Q: What does HSE06, on the structure from r²SCAN give for F4GaHg (P-1)?
A: The ε_∞ (HSE06) is 2.69.

Q: What does HSE06, on the structure from r²SCAN give for AgSCN (R3m)?
A: The ε_∞ (HSE06) is 3.16.

In the lab, O7Sr3Ti2 (I4/mmm) shows an electronic permittivity of 4.7 (powder, infrared reflectivity fit).
Task: estimate the HSE06, on the structure from r²SCAN result for Ruddlesden–Popper O7Sr3Ti2 (I4/mmm).
Answer: ε_∞ (HSE06) 4.50

Q: What does HSE06, on the structure from r²SCAN give for BaCl4Pb (Pmc21)?
A: The ε_∞ (HSE06) is 3.64.

Task: estimate the HSE06, on the structure from r²SCAN+rVV10 result for BGeNaO4 (R3c).
Answer: ε_∞ (HSE06) 2.31

Task: estimate the HSE06, on the structure from r²SCAN result for O21Pb5Se2Ti6 (R-3m).
Answer: ε_∞ (HSE06) 5.60

Q: What does HSE06, on the structure from r²SCAN give for CsF6Ta (R-3)?
A: The ε_∞ (HSE06) is 2.09.

Q: What does HSE06, on the structure from r²SCAN give for LuAlF6 (R-3)?
A: The ε_∞ (HSE06) is 1.93.

Q: What does HSE06, on the structure from r²SCAN give for elpasolite Cs2F6LuNa?
A: The ε_∞ (HSE06) is 2.19.

Task: estimate the HSE06, on the structure from r²SCAN result for KNO3 (Pmmn).
Answer: ε_∞ (HSE06) 2.28

Task: estimate the HSE06, on the structure from r²SCAN result for CaO6Ta2 (P-31m).
Answer: ε_∞ (HSE06) 3.74

Q: What does HSE06, on the structure from r²SCAN give for AgF4Li (C2/m)?
A: The ε_∞ (HSE06) is 2.71.